DFT results

When fluorite-type PtIn$_2$ is calculated with PET-OMAD-S (machine-learned potential), the formation energy from the elements is -0.47 eV atom⁻¹.

When Ca4Te3S (space group Pm-3m) is calculated with DFT (PBEsol), the formation energy from the elements is -1.71 eV atom⁻¹.

When zirconium tantalum tungsten nitride (Zr$_2$TaWN$_2$) (space group P4mm, No. 99) is calculated with PET-OMat-S (machine-learned potential), the formation energy from the elements is -0.49 eV atom⁻¹.

When the Ta-W-Ru compound Ta$_2$WRu (space group P4/mmm, No. 123) is calculated with DFT-LDA, the formation energy from the elements is -0.29 eV atom⁻¹.

When pyrite-type RhSe2 (space group Pa-3) is calculated with DFT (PBE), the formation energy from the elements is -0.39 eV atom⁻¹.

When titanium tungsten nitride (TiWN) (space group P3m1, No. 156) is calculated with r2SCAN meta-GGA, the formation energy from the elements is -0.85 eV atom⁻¹.

We ran SevenNet-l3i5 (machine-learned potential) on HfTa2C3 (space group I4/mmm) and found that its formation energy from the elements is -0.78 eV atom⁻¹.

When ScInYN3 (space group P3m1) is calculated with DFT-LDA (remark: doubtful: it includes the strain energy of another functional's geometry), the formation energy from the elements is -1.65 eV atom⁻¹.

Experiment gives ScAs (Fm-3m) a formation enthalpy of -268 kJ/mol (298 K, thermochemical tables). When NaCl-type ScAs is calculated with PET-OMAD-S (machine-learned potential), the formation energy from the elements is -1.42 eV atom⁻¹.

In the lab, ZrTiO4 (alloy, Pbcn) shows a formation enthalpy of -2024 kJ/mol (298.15 K, oxide-melt solution calorimetry). When ZrTiO4 (space group I41/amd) is calculated with DFT (PBEsol), the formation energy from the elements is -3.27 eV atom⁻¹.

In experiments on NaHF2 (R-3m), the formation enthalpy is -920.5 kJ/mol (298.15 K, evaluated thermochemical table). We ran DFT (PBE) on NaHF2 (space group R-3m) and found that its formation energy from the elements is -2.25 eV atom⁻¹.

When TaZrC2 (space group P-4m2) is calculated with PET-OMAD-S (machine-learned potential), the formation energy from the elements is -0.20 eV atom⁻¹.